Computed values

Crystal & Space group & Method & Volume [Å³ per atom] & expt. \\
\hline
WV$_{2}$ZrN$_{2}$ & No. 51 & DFT-r2SCAN & 11.8 & - \\
Ga$_{3}$InAs$_{4}$ & No. 38 & DFT-PBEsol & 25.4 & - \\
AuCu3 & I4/mmm & DFT-r2SCAN & 13.0 & AuCu3 (Pm-3m): volume = 13.08 Å³/atom (diffraction) \\
IrSrBN & No. 129 & DFT-PBEsol & 14.1 & - \\
CrMo$_{8}$ & No. 139 & SevenNet-l3i5 (machine-learned potential) & 15.5 & - \\
AgScSr$_{2}$Te$_{4}$ & No. 10 & DFT-PBEsol & 30.4 & - \\
post-perovskite MgGeO3 & Cmcm & DFT-HSE06 & 9.1 & MgGeO3 (C2/c): volume = 10.88 Å³/atom (293 K, diffraction) \\
Ir$_{2}$NiV$_{3}$ & No. 12 & DFT-PBEsol & 12.8 & - \\
tetratantalum hafnium pentacarbide (HfTa$_{4}$C$_{5}$) & No. 87 & DFT-r2SCAN & 11.3 & - \\
Sr4Mg3Zn2 & C2/m & DFT-PBEsol & 32.1 & - \\
GaPtLa$_{2}$ & No. 11 & DFT-r2SCAN & 26.9 & - \\
Ga₂SSeTe & Cc, #9 & DFT-r2SCAN & 27.0 & - \\
RhKRb$_{2}$F$_{6}$ & No. 225 & SevenNet-l3i5+D3(BJ) (machine-learned potential) & 18.1 & volume = 17.48 Å³/atom (diffraction) \\
Au$_{2}$Ag$_{2}$K$_{4}$Se$_{3}$S & No. 44 & MACE-MPA-0 (machine-learned potential) & 28.2 & - \\
CuPd$_{2}$Mg$_{6}$ & No. 164 & EAM (force field) & 19.4 & - \\
In2PAs & Pca21 & PET-OMat-S (machine-learned potential) & 25.5 & - \\